Computed values

compound; space group; case; experiment; functional; remark; result
Ac4Se2TeSH4; C2/m; -; -; HSE06 hybrid DFT; -; "density 7.645 g/cm³; nearest-neighbor distance averaged over all atoms 2.709 Å; cell parameter a 18.26 Å; b 4.287 Å; c 7.466 Å; ∠(a, c) of the conventional cell 113.9 °"
SnTe3; P4/mmm; (110) surface, 15.7 Å film; -; HSE06 hybrid DFT; doubtful; WF 4.65 eV
ordered Zr0.5Ti0.5I2; Cm, No. 8; nanosheet, 3L; -; r2SCAN+D3(BJ); doubtful; electron affinity (EA) 3.96 eV
(010)-oriented Cu3Ni2Pt surface; Cm, No. 8; film thickness 7.8 Å; -; r2SCAN meta-GGA; doubtful; WF 4.49 eV
β-tungsten monoboride; Cmcm, No. 63; substitutional Ga on the B site (GaB), 1/14 substitution; -; r2SCAN meta-GGA; -; substitutional energy 3.24 eV
A15 PdV3; -; substitutional Mn on the Pd site (Mn_Pd), 1/8 substitution; -; r2SCAN meta-GGA; -; "cell parameter a 4.763 Å; ⟨d_NN⟩ (dopant site, 12-fold coordination) 2.593 Å; volumetric strain based on volume per atom -1.118 %"
Au2Cr3Pt3; Cmmm, No. 65; -; -; r2SCAN meta-GGA; not the ground state; "density 15.06 g/cm³; nearest-neighbor distance averaged over all atoms 2.726 Å; cell parameter a 7.685 Å; b 7.966 Å; c 4.089 Å; average nearest-neighbor distance around Pt (CN = 12) 2.814 Å"
ZrInTe; I4/mmm; (100) surface, 8.0 Å film; -; HSE06 hybrid DFT; -; WF 4.35 eV
As4Fe5; Imm2, No. 44; -; -; HSE06 hybrid DFT; -; calculated VBM–CBM gap 0.00 eV
(111)-oriented In2NY6 surface; Fm-3m, No. 225; film thickness 22.1 Å; -; WC; -; N(E) within ~0.2 eV of E_F 0.882 states/eV per atom
CaCrF5; C2/m; Mn substituting for Cr (site 1 of 2), 1 in 4; -; HSE06 hybrid DFT; doubtful: it includes the strain energy of another functional's geometry; substitutional energy 1.34 eV
(100)-oriented BNbW surface; Cmcm, No. 63; film thickness 6.5 Å; -; r2SCAN meta-GGA; -; N(E) within ~0.2 eV of E_F 0.639 states/eV per atom
AuCoS2; P2/c, No. 13; substitutional Ag on the Au site (AgAu), 1/8 substitution; -; r2SCAN meta-GGA; -; "cell parameter a 6.805 Å; b 3.359 Å; c 5.881 Å; ⟨d_NN⟩ (dopant site, 2-fold coordination) 2.431 Å; volumetric strain based on volume per atom 0.217 %"
W2SeTe3; Cm; sheet, 3 layers; -; r2SCAN+rVV10; -; calculated direct gap E_g,dir 0.750 eV
LuNaPo2; R-3m, No. 166; -; -; optPBE-vdW; -; hole effective mass (harmonic mean over directions) 0.198 mₑ
RbCsAu4AsP; F222; -; -; rMGGAC; doubtful; extinction coefficient κ (λ = 589 nm) 1.197
Ca2Pd2Sr; P4/mbm, No. 127; neutral Ca monovacancy (VCa), 30-atom supercell, elemental reference states; -; HSE06 hybrid DFT; doubtful: it includes the strain energy of another functional's geometry; defect formation enthalpy ΔH_f 2.07 eV
Cs3Ga2O6Tl; C2/m, No. 12; -; -; DFT (PBEsol); -; average volume per atom 15.6 Å^3/atom
N2SrTi; -; film, in (100) orientation,, t ≈ 10 Å, outermost Ti atoms replaced with Zr; -; HSE06 hybrid DFT; -; electron affinity (EA) 1.21 eV
(110)-oriented Cu5Mg surface; C2/m, No. 12; film thickness 10.0 Å; -; DFT (PBEsol); -; specific surface energy 1.69 J m⁻²
(100)-oriented ordered CdSe0.6Te0.4 surface; I-4m2, No. 119; film thickness 4.4 Å; -; HSE06 hybrid DFT; -; electron affinity (EA) 3.44 eV
K2HF; R-3m; -; -; DFT (PBEsol); -; average volume per atom 20.1 Å^3/atom
AgCNO; R-3, No. 148; -; a = 15.39, c = 5.713 Å (diffraction); HSE06 hybrid DFT; -; c 5.760 Å
BaOsCoO6; P312; (11-20) surface, 5.1 Å film; -; HSE06 hybrid DFT; -; magnetic moment 0.33 μB/atom
B4LaRu4; P4_2/n, No. 86; -; -; HSE06 hybrid DFT; -; N(E) within ~0.4 eV of E_F 0.390 states/eV per atom
copper aluminum diselenide; P4_2/m, No. 84; neutral Al-on-Se antisite defect (AlSe), supercell of 32 atoms; undoped CuAlSe2 (I-42d): band gap = 2.6 eV; HSE06 hybrid DFT; doubtful; calculated max. energy gap near E_F 0.774 eV
S4SnZr; Imma, No. 74; -; -; DFT (PBEsol); -; average volume per atom 23.1 Å^3/atom
Ga3AlP3Sb; R3m; (11-20) surface, 4.0 Å film; -; sX-LDA; -; electron affinity (EA) 3.77 eV
TaVPd6; P4/mmm; -; -; HSEsol; doubtful: the average over energy may be far from the value at the Fermi level itself, and can even change the other way; spin polarization near the Fermi level 58.58 %
(010)-oriented PtSeTe surface; P2_1/m, No. 11; film thickness 9.8 Å; -; HSE12; -; calculated VBM–CBM gap 0.00 eV
Ti3Ta2NbRu6; P-3m1; neutral Ta-on-Ru antisite (next to 4 Ta and 4 Ti), 36-atom cell; -; r2SCAN meta-GGA; -; "average displacement of first-nearest-neighbor atoms away from the defect site -0.001 Å; maximum host-atom displacement Δr_max 0.041 Å"
PdNi2Ge2Si; P4mm; neutral Pd vacancy, 24-atom cell, from the pure elements; -; optPBE-vdW; doubtful: it includes the strain energy of another functional's geometry; defect formation enthalpy ΔH_f 0.97 eV